DFT results

[PET-OMat-S (machine-learned potential)] SiGe [P63/mmc, #194]: polycrystalline shear modulus in the Voigt-Reuss-Hill approximation = 14.36 GPa, E_VRH = 39.83 GPa, energy relative to the Cm phase = 372.5 meV atom⁻¹
[PET-OMat-S (machine-learned potential)] Cd4HgTe5 [R3m, #160] (remark: without LO-TO splitting): highest optical phonon frequency at Γ = 147 1/cm
[PET-OMat-S (machine-learned potential)] TaIrCo2 [P4/mmm, #123], +2.25% [110]/[001] shear strain: energy relative to the unstrained structure = 3.931 meV atom⁻¹, shear stress τ = 4.238 GPa
[DFT (r2SCAN)] Sn2TiN2O [I4/mmm, #139]: N(E) within ~0.2 eV of EF = 0.319 states/eV per atom
[PET-OMat-S (machine-learned potential)] niobium nitride [P63mc, #186]: energy relative to the P63/mmc phase = 350.6 meV atom⁻¹
[MS2] Ge3Ga2Se6 [R3m, #160]: N(E) within ~0.4 eV of EF = 0.206 states/eV per atom
[SevenNet-0 (machine-learned potential)] ScMn6Sn6 [P6/mmm, #191]: formation enthalpy = -0.15 eV atom⁻¹
[DFT (PBE)] tantalum [Fm-3m, #225]: crystal density = 15.96 g/cm3, ⟨dNN⟩ = 2.986 Å, lattice constant a = 4.223 Å, minimum distance from Ta to any other atom = 2.986 Å [lab value: Ta (Im-3m): density = 16.6 g/cm³ (bulk)]
[DFT (PBEsol)] AgAl [P4/mmm, #123], keeping the AgIn lattice: ⟨dNN⟩ = 3.002 Å, Al-site bond length averaged over the 12 nearest neighbours = 3.021 Å
[DFT (r2SCAN)] magnesium metastannate [R32, #155]: electron band mass = 0.29 m0
[DFT (LDA)] Zr2Se3S3, atomically thin sheet, +1% in-plane biaxial strain (remark: doubtful): electron affinity χ = 4.95 eV
[DFT (PBE)] B4 magnesium oxide, (10-10) plane strained biaxially by +2%, remaining dimensions unchanged: energy relative to the unstrained structure = 6.993 meV atom⁻¹, average in-plane stress (σxx + σyy)/2 (tensile > 0) = 4.662 GPa
[DFT (PBEsol)] Mn2CoNi [Pmmm, #47] (remark: doubtful: it includes the strain energy of another functional's geometry): formation enthalpy = -0.01 eV atom⁻¹
[DFT (PBE)] TaWGa6 [C2/m, #12]: N(E) within ~0.2 eV of EF = 0.442 states/eV per atom
[PET-OMat-S (machine-learned potential)] rock-salt hafnium carbide, -1.6% equibiaxial strain in (001): atomic volume = 12.2 Å^3/atom
[DFT (PBEsol)] GaAlNAs [Pmm2, #25]: crystal density = 4.807 g/cm3, ⟨dNN⟩ = 2.092 Å, lattice constant a = 3.501 Å, unit-cell parameter b = 3.626 Å, lattice constant c = 5.052 Å, As-site bond length averaged over the 4 nearest neighbours = 2.378 Å
[rVV10] ferrous chloride [C2/m, #12] (remark: not the ground state): atomic volume = 21.3 Å^3/atom [lab value: FeCl2 (R-3m): volume = 21.91 Å³/atom (diffraction)]
[MACE-MPA-0 (machine-learned potential)] Zn2HfSnO6 [R3] (remark: without LO-TO splitting): highest optical phonon frequency at Γ = 704 1/cm
[DFT (PBEsol)] Fe5Co3 [Im-3m, #229], +1.5% equibiaxial strain in (111): lattice constant a = 5.645 Å, crystal density = 8.425 g/cm3, ⟨dNN⟩ = 2.406 Å, minimum distance from Fe to its nearest neighbors = 2.406 Å, distance from Fe to its farthest first-shell neighbor = 2.457 Å, relative change in the (111) interplanar spacing = -0.855 %
[PET-OMat-S (machine-learned potential)] Ga4PAs3 [Pc, #7], +3% equibiaxial strain in (010): atomic volume = 24.1 Å^3/atom
[SevenNet-0 (machine-learned potential)] CoPtAl2 [P4/mmm, #123]: formation enthalpy = -0.81 eV atom⁻¹
[MACE-MPA-0 (machine-learned potential)] MnCoAs [P4/nmm, #129]: atomic volume = 13.7 Å^3/atom
[DFT (PBEsol)] ferruccite (sodium tetrafluoroborate) [Cmcm, #63], +2.4% [010]/[001] shear strain: static dielectric constant ε0 = 4.7
[rVV10] AlBP2 [P3m1]: atomic volume = 15.4 Å^3/atom